First-principles data

* Mg3TaIr4 (space group P4/mmm): DFT (r2SCAN) highest vibration at Γ, without the longitudinal shift 368 cm⁻¹, lowest optical vibration 104 cm⁻¹, root-mean-square frequency of the vibrations 226 cm⁻¹
* Sb4O5I2 (space group P21/c): r2SCAN+rVV10 highest vibration at Γ, without the longitudinal shift 819 cm⁻¹, scattering efficiency of the strongest Raman line between 120 and 400 cm⁻¹ 534.5 10⁻⁹ per cm and steradian, share of the strongest Raman line between 120 and 400 cm⁻¹ in the spectrum's area 10 %, scattering efficiency of all the Raman lines between 120 and 400 cm⁻¹, longitudinal ones aside 2156.7 10⁻⁹ per cm and steradian
* YAl3Ge3 (space group P63mc): DFT (r2SCAN) highest vibration at Γ, without the longitudinal shift 352 cm⁻¹, lowest optical vibration -10 cm⁻¹
* barium monoferrite (space group Cmc21): DFT (r2SCAN) highest vibration at Γ, without the longitudinal shift 759 cm⁻¹, share of the strongest infrared line in the strength of all 23 %, strength of the strongest infrared line 979 km/mol per formula unit, strength per volume of all the infrared lines 39.29 km/mol per Å³, frequency of the strongest infrared line 611 cm⁻¹
* CaPrSi3 (space group Cmcm): DFT (r2SCAN) highest vibration at Γ, without the longitudinal shift 475 cm⁻¹, lowest optical vibration -122 cm⁻¹
* orthoenstatite-type magnesium metagermanate: DFT (r2SCAN) highest vibration at Γ, without the longitudinal shift 920 cm⁻¹, share of the strongest infrared line between 770 and 1250 cm⁻¹ in the strength of all 5 %, strength of the strongest infrared line between 770 and 1250 cm⁻¹ 141 km/mol per formula unit, strength per volume of all the infrared lines between 770 and 1250 cm⁻¹ 5.90 km/mol per Å³, strongest infrared line between 770 and 1250 cm⁻¹ 860 cm⁻¹ [experiment: highest zone-centre phonon 903 cm⁻¹ (powder, micro-Raman spectroscopy)]
* Ti4TaN4 (space group I4/m): DFT (r2SCAN) highest vibration at Γ, without the longitudinal shift 624 cm⁻¹, lowest optical vibration 165 cm⁻¹, root-mean-square frequency of the vibrations 413 cm⁻¹
* K2LiGaAs2 (space group Cmce): DFT (r2SCAN) highest vibration at Γ, without the longitudinal shift 354 cm⁻¹, scattering efficiency of the strongest Raman line between 700 and 1400 cm⁻¹ 0.0 10⁻⁹ per cm and steradian, scattering efficiency of all the Raman lines between 700 and 1400 cm⁻¹, longitudinal ones aside 0.0 10⁻⁹ per cm and steradian
* Ni2V4O9 (space group Cc): r2SCAN+U highest vibration at Γ, without the longitudinal shift 677 cm⁻¹, share of the strongest infrared line in the strength of all 6 %, strength of the strongest infrared line 1195 km/mol per formula unit, strength per volume of all the infrared lines 131.54 km/mol per Å³
* YRu2 (space group P63/mmc): DFT (r2SCAN) highest vibration at Γ, without the longitudinal shift 251 cm⁻¹, lowest optical vibration -5 cm⁻¹
* low-cristobalite gallium(III) phosphate: DFT (r2SCAN) highest vibration at Γ, without the longitudinal shift 1182 cm⁻¹, share of the strongest infrared line between 770 and 1250 cm⁻¹ in the strength of all 26 %, strength of the strongest infrared line between 770 and 1250 cm⁻¹ 1037 km/mol per formula unit, strength per volume of all the infrared lines between 770 and 1250 cm⁻¹ 36.41 km/mol per Å³, strongest infrared line between 770 and 1250 cm⁻¹ 1058 cm⁻¹
* perovskite SmGaO3: DFT (r2SCAN) highest vibration at Γ, without the longitudinal shift 686 cm⁻¹, scattering efficiency of the strongest Raman line between 120 and 400 cm⁻¹ 28.3 10⁻⁹ per cm and steradian, share of the strongest Raman line between 120 and 400 cm⁻¹ in the spectrum's area 15 %, scattering efficiency of all the Raman lines between 120 and 400 cm⁻¹, longitudinal ones aside 140.7 10⁻⁹ per cm and steradian
* ErB2C2 (space group P4/mbm): DFT (r2SCAN) highest vibration at Γ, without the longitudinal shift 1360 cm⁻¹, lowest optical vibration 112 cm⁻¹, root-mean-square frequency of the vibrations 700 cm⁻¹
* CaPtSb (space group Pnma): DFT (r2SCAN) highest vibration at Γ, without the longitudinal shift 213 cm⁻¹, lowest optical vibration 59 cm⁻¹, frequency of Ca in step with its own copies 174.5 cm⁻¹
* Cs3P7 (space group P41): DFT (r2SCAN) highest vibration at Γ, without the longitudinal shift 485 cm⁻¹, scattering efficiency of the strongest Raman line between 700 and 1400 cm⁻¹ 0.0 10⁻⁹ per cm and steradian, scattering efficiency of all the Raman lines between 700 and 1400 cm⁻¹, longitudinal ones aside 0.0 10⁻⁹ per cm and steradian
* yttrium oxyselenide (space group I4/mmm): r2SCAN+rVV10 highest vibration at Γ, without the longitudinal shift 559 cm⁻¹, strongest Raman line between 120 and 400 cm⁻¹ 369 cm⁻¹, scattering efficiency of the strongest Raman line between 120 and 400 cm⁻¹ 126.0 10⁻⁹ per cm and steradian, share of the strongest Raman line between 120 and 400 cm⁻¹ in the spectrum's area 47 %, scattering efficiency of all the Raman lines between 120 and 400 cm⁻¹, longitudinal ones aside 163.1 10⁻⁹ per cm and steradian
* CuMn2(PO4)2 (space group P-1): r2SCAN+U highest vibration at Γ, without the longitudinal shift 1088 cm⁻¹, share of the strongest infrared line in the strength of all 23 %, strength of the strongest infrared line 1883 km/mol per formula unit, strength per volume of all the infrared lines 52.79 km/mol per Å³, frequency of the strongest infrared line 958 cm⁻¹
* Bi4O5Cl2 (space group P21/c): r2SCAN+rVV10 highest vibration at Γ, without the longitudinal shift 799 cm⁻¹
* Sr2Cu(BO3)2 (space group P21/c): r2SCAN+U highest vibration at Γ, without the longitudinal shift 1321 cm⁻¹, share of the strongest infrared line in the strength of all 30 %, strength of the strongest infrared line 2179 km/mol per formula unit, strength per volume of all the infrared lines 53.13 km/mol per Å³
* α-hydrogen iodate: r2SCAN+D4 highest vibration at Γ, without the longitudinal shift 3166 cm⁻¹, share of the strongest Raman line in the spectrum's area 21 %
* Al23B50 (space group P-1): DFT (r2SCAN) highest vibration at Γ, without the longitudinal shift 1001 cm⁻¹, lowest optical vibration 175 cm⁻¹, root-mean-square frequency of the vibrations 590 cm⁻¹
* lithium calcium orthosilicate (space group I-42m): r2SCAN+rVV10 highest vibration at Γ, without the longitudinal shift 892 cm⁻¹, frequency of the strongest infrared line 892 cm⁻¹, share of the strongest infrared line in the strength of all 31 %, strength of the strongest infrared line 1501 km/mol per formula unit, strength per volume of all the infrared lines 59.42 km/mol per Å³
* TiNbO4 (space group I41md): r2SCAN+U highest vibration at Γ, without the longitudinal shift 817 cm⁻¹, share of the strongest infrared line in the strength of all 25 %, strength of the strongest infrared line 2786 km/mol per formula unit, strength per volume of all the infrared lines 160.45 km/mol per Å³
* wolframite-type ScTaO4 (space group P2/c): DFT (r2SCAN) highest vibration at Γ, without the longitudinal shift 831 cm⁻¹, strongest Raman line between 700 and 1400 cm⁻¹ 831 cm⁻¹, scattering efficiency of the strongest Raman line between 700 and 1400 cm⁻¹ 104.0 10⁻⁹ per cm and steradian, share of the strongest Raman line between 700 and 1400 cm⁻¹ in the spectrum's area 10 %, scattering efficiency of all the Raman lines between 700 and 1400 cm⁻¹, longitudinal ones aside 104.0 10⁻⁹ per cm and steradian
* Ga4TeSe3 (space group P63mc): r2SCAN+rVV10 highest vibration at Γ, without the longitudinal shift 303 cm⁻¹, scattering efficiency of the strongest Raman line between 700 and 1400 cm⁻¹ 0.0 10⁻⁹ per cm and steradian, scattering efficiency of all the Raman lines between 700 and 1400 cm⁻¹, longitudinal ones aside 0.0 10⁻⁹ per cm and steradian
* As4O5Cl2 (space group P21/c): r2SCAN+rVV10 highest vibration at Γ, without the longitudinal shift 855 cm⁻¹
* TiGeO4 (space group Cmmm): DFT (r2SCAN) highest vibration at Γ, without the longitudinal shift 826 cm⁻¹, strongest Raman line between 120 and 400 cm⁻¹ 155 cm⁻¹, scattering efficiency of the strongest Raman line between 120 and 400 cm⁻¹ 17.6 10⁻⁹ per cm and steradian, share of the strongest Raman line between 120 and 400 cm⁻¹ in the spectrum's area 2 %, scattering efficiency of all the Raman lines between 120 and 400 cm⁻¹, longitudinal ones aside 17.6 10⁻⁹ per cm and steradian
* MnAs2O6 (space group P-31m): DFT (r2SCAN) highest vibration at Γ, without the longitudinal shift 735 cm⁻¹, share of the strongest infrared line in the strength of all 44 %, strength of the strongest infrared line 2732 km/mol per formula unit, strength per volume of all the infrared lines 65.57 km/mol per Å³, frequency of the strongest infrared line 534 cm⁻¹
* CoB (space group Pnma): DFT (r2SCAN) highest vibration at Γ, without the longitudinal shift 735 cm⁻¹, lowest optical vibration 202 cm⁻¹, root-mean-square frequency of the vibrations 449.9 cm⁻¹
* Ag2ZnBr2Cl2 (space group Pmn21): r2SCAN+rVV10 highest vibration at Γ, without the longitudinal shift 302 cm⁻¹, strongest Raman line between 120 and 400 cm⁻¹ 191 cm⁻¹, scattering efficiency of the strongest Raman line between 120 and 400 cm⁻¹ 82.6 10⁻⁹ per cm and steradian, share of the strongest Raman line between 120 and 400 cm⁻¹ in the spectrum's area 17 %, scattering efficiency of all the Raman lines between 120 and 400 cm⁻¹, longitudinal ones aside 275.0 10⁻⁹ per cm and steradian
* defect chalcopyrite zinc selenogallate: r2SCAN+rVV10 highest vibration at Γ, without the longitudinal shift 259 cm⁻¹, strongest Raman line between 120 and 400 cm⁻¹ 146 cm⁻¹, scattering efficiency of the strongest Raman line between 120 and 400 cm⁻¹ 2734.4 10⁻⁹ per cm and steradian, share of the strongest Raman line between 120 and 400 cm⁻¹ in the spectrum's area 56 %, scattering efficiency of all the Raman lines between 120 and 400 cm⁻¹, longitudinal ones aside 3920.0 10⁻⁹ per cm and steradian [experiment: highest zone-centre phonon 259 cm⁻¹ (room-temperature Raman)]
* NaDyCl4 (space group P-1): r2SCAN+rVV10 highest vibration at Γ, without the longitudinal shift 282 cm⁻¹, strongest Raman line between 120 and 400 cm⁻¹ 280 cm⁻¹, scattering efficiency of the strongest Raman line between 120 and 400 cm⁻¹ 28.6 10⁻⁹ per cm and steradian, share of the strongest Raman line between 120 and 400 cm⁻¹ in the spectrum's area 16 %, scattering efficiency of all the Raman lines between 120 and 400 cm⁻¹, longitudinal ones aside 109.4 10⁻⁹ per cm and steradian